r²SCAN gives Na₂Sn₂O₃ in C2 (remark: without LO-TO splitting) a highest optical phonon frequency at Γ of 635 cm^-1.
r2SCAN+rVV10 predicts that LiTlHgTe2 in I-4m2 (remark: without LO-TO splitting) has a highest optical phonon frequency at Γ of 270 cm^-1.
r²SCAN predicts that CaZn(SCN)₄ in P-1 (remark: without LO-TO splitting) has a highest optical phonon frequency at Γ of 2174 cm^-1.
r2SCAN+rVV10 predicts that chlorosodalite (Na₄Al₃Si₃O₁₂Cl) (remark: without LO-TO splitting) has a highest optical phonon frequency at Γ of 1080 cm^-1.
Experimentally, MgTiO3 (R-3) has a highest zone-centre phonon of 714 cm⁻¹ (powder, 293 K, Raman spectroscopy). r²SCAN gives LiNbO3-type MgTiO₃ (remark: without LO-TO splitting) a highest optical phonon frequency at Γ of 797 cm^-1.
r²SCAN predicts that Na₃PO₄ in Pnma (remark: without LO-TO splitting) has a highest optical phonon frequency at Γ of 1090 cm^-1.
r²SCAN predicts that LaBiSb2O8 in C2 (remark: without LO-TO splitting) has a highest optical phonon frequency at Γ of 696 cm^-1.
HSE predicts that Mg₂Te₃O₈ in C2/c (remark: without LO-TO splitting) has a highest optical phonon frequency at Γ of 804 cm^-1.
r²SCAN gives Sr3GeNb2O10 in Cmcm (remark: without LO-TO splitting) a highest optical phonon frequency at Γ of 864 cm^-1.
r²SCAN predicts that Bi₄Si₃O₁₂ in I-43d (remark: without LO-TO splitting) has a highest optical phonon frequency at Γ of 984 cm^-1.
r²SCAN gives MgBe₂AlN₃ in P6₃mc (remark: without LO-TO splitting) a highest optical phonon frequency at Γ of 1089 cm^-1.
r2SCAN+rVV10 predicts that cubic CsSrCl3 in Pm-3m (remark: without LO-TO splitting) has a highest optical phonon frequency at Γ of 258 cm^-1.
r2SCAN+rVV10 gives LiGeBO4 in I-4 (remark: without LO-TO splitting) a highest optical phonon frequency at Γ of 930 cm^-1.
r2SCAN+rVV10 gives AgCu2VTe4 in P-42m (remark: without LO-TO splitting) a highest optical phonon frequency at Γ of 285 cm^-1.
r2SCAN+rVV10 predicts that Cu2ZnSiS4 in Pc (remark: without LO-TO splitting) has a highest optical phonon frequency at Γ of 516 cm^-1.
Experiment gives SrTiO3 (cubic perovskite, Pm-3m) a highest zone-centre phonon of 546.1 cm⁻¹ (single crystal, 300 K, FTIR reflectivity). r²SCAN predicts that SrTiO₃ in R3m (remark: without LO-TO splitting) has a highest optical phonon frequency at Γ of 550 cm^-1.
HSE gives LiZr₃O₅N in P3m1 (remark: without LO-TO splitting) a highest optical phonon frequency at Γ of 643 cm^-1.
r2SCAN+rVV10 predicts that K₃Cu₃P₂ in Cmcm (remark: without LO-TO splitting) has a highest optical phonon frequency at Γ of 381 cm^-1.
GGA-PBEsol predicts that ThGe₂O₆ in R32 (remark: without LO-TO splitting) has a highest optical phonon frequency at Γ of 802 cm^-1.
r²SCAN predicts that Dy₃AgGeS₇ in P6₃ (remark: without LO-TO splitting) has a highest optical phonon frequency at Γ of 430 cm^-1.
r²SCAN predicts that LuGaF₆ in Fm-3m (remark: without LO-TO splitting) has a highest optical phonon frequency at Γ of 664 cm^-1.
r2SCAN+rVV10 predicts that TlErP₂Se₆ in P2₁ (remark: without LO-TO splitting) has a highest optical phonon frequency at Γ of 506 cm^-1.
r²SCAN gives Y2O2Se in P-3m1 (remark: without LO-TO splitting) a highest optical phonon frequency at Γ of 464 cm^-1.
r²SCAN gives NaBaLuF₆ in I-4 (remark: without LO-TO splitting) a highest optical phonon frequency at Γ of 499 cm^-1.